{"compound": "RbFeMo2O8", "space_group": "P-3m1, No. 164", "method": "revPBE", "spin moment of Fe [μB]": 3.83, "experimental value": "RbFeMo2O8 (P-3): ordered moment 3.9 μB (for Fe)"}
{"compound": "brannerite-type MgV2O6", "space_group": "C2/m", "method": "BLYP", "remark": "it relaxed far from the starting structure", "lattice constant a [Å]": 10.356, "lattice constant b [Å]": 3.156, "lattice constant c [Å]": 13.769, "cell angle β [degrees]": 106.44, "experimental value": "a = 9.28, b = 3.501, c = 6.731 Å (powder, X-ray diffraction, on the paper's own axes)"}
{"compound": "orthorhombic CaCl2", "space_group": "Pnnm", "method": "HSEsol", "calculated band gap [eV]": 6.93, "experimental value": "band gap 10.5 eV (single crystal, XPS and quantum yield)"}
{"compound": "Zr5Sn3", "space_group": "P63/mcm, No. 193", "method": "RPBE", "formation energy [eV/atom]": -0.53, "experimental value": "formation enthalpy -569.6 kJ/mol (direct synthesis calorimetry)"}
{"compound": "rock-salt RbBr", "method": "revTPSS", "bulk modulus [GPa]": 12, "experimental value": "bulk modulus 13 GPa (rocksalt, 293 K)"}
{"compound": "MoSi2-type Hf2Cu", "space_group": "I4/mmm, No. 139", "method": "vdW-DF3-opt2", "formation energy [eV/atom]": -0.17}
{"compound": "LaCoGe3", "space_group": "I4mm, No. 107", "method": "HSE06 hybrid DFT", "Debye temperature [K]": 368}
{"compound": "rock-salt ThN", "space_group": "Fm-3m", "method": "r2SCAN0", "lattice constant a [Å]": 5.150, "experimental value": "a = 5.167 Å (X-ray diffraction)"}
{"compound": "cubic FeGe", "method": "r2SCAN meta-GGA", "formation energy [eV/atom]": 0.11}
{"compound": "K2Mn(SO4)2·2H2O", "space_group": "P-1, No. 2", "method": "r2SCANh", "spin moment of Mn [μB]": 4.28}
{"compound": "diamond-cubic Ge", "space_group": "Fd-3m", "method": "BLYP", "volume [Å³/atom]": 25.5, "experimental value": "volume 22.63 Å³/atom (diffraction)"}
{"compound": "Cs2TeI6", "space_group": "Fm-3m", "system": "on the r2SCAN+rVV10 structure", "method": "G₀W₀@r2SCAN", "calculated least direct gap [eV]": 2.74}